Computed values

According to r²SCAN, tetragonal VPd2Zn (space group P4/mmm) (lattice fixed to that of VNi2Zn) has a DOS near E_F (about ±0.2 eV) of 0.425 states/eV per atom and an average v_F of 5.278 10⁵ m/s.
According to PET-OMat-S+D3(BJ) (machine-learned potential), tetragonal ordered In0.5Ga0.25Al0.25P (space group P-4m2) has a formation energy of -0.33 eV atom⁻¹.
According to PBEsol, Mg3TiRh4 (space group R-3m) has a formation energy of -0.61 eV atom⁻¹.
At the PBEsol level, tetragonal Sc2TiInO (space group P4/mmm) shows a C13 of 88.89 GPa, a C33 of 234.3 GPa, a C44 of 68.11 GPa, a maximum site-projected spin moment of 0.128 μB, a Poisson's ratio (Hill) of 0.268 and a polycrystalline P-wave velocity of 6.099 km s⁻¹.
According to PBEsol, orthorhombic Ti3Ru3Ir2RhAl3 (space group Imm2) has a highest Gamma-point phonon wavenumber of the calculated cell of 370.1 cm^-1 and a mixing energy relative to TiRuRhAl and TiRuIrAl in the F-43m structure of 0.408 meV per atom.
At the PBEsol+SOC level, hexagonal BaRh3B2 (space group P6/mmm) (+2% (0001) biaxial strain) shows a DOS near E_F (about ±0.2 eV) of 0.292 states/eV per atom.
According to LDA, orthorhombic MnCoNi4 (space group Pmm2) (remark: doubtful) has a volume of 10.0 Å³ per atom.
Experimentally, unstrained I (Cmce) has a band gap of 1.3 eV. According to DD-r2SCANH, monoclinic I (space group P2/c) ((001) plane strained biaxially by +2%, remaining dimensions unchanged) has a calculated lowest direct bandgap of 1.642 eV.
According to PBEsol, Hf2ZrIr6Pt3 (space group C2/m) has a softest optical mode frequency at q = 0 (negative if unstable) of 91.16 cm^-1.
At the PBEsol level, tetragonal Nb2Cu (space group P4/nmm) shows a DOS near E_F (about ±0.4 eV) of 0.764 states/eV per atom.
According to PBEsol, Li3Rh6SiGe2 (space group Immm) has a formation energy of -0.73 eV atom⁻¹.
According to PBEsol, tetragonal CuHf2As3 (space group P-4m2) has a bulk modulus B of 129 GPa.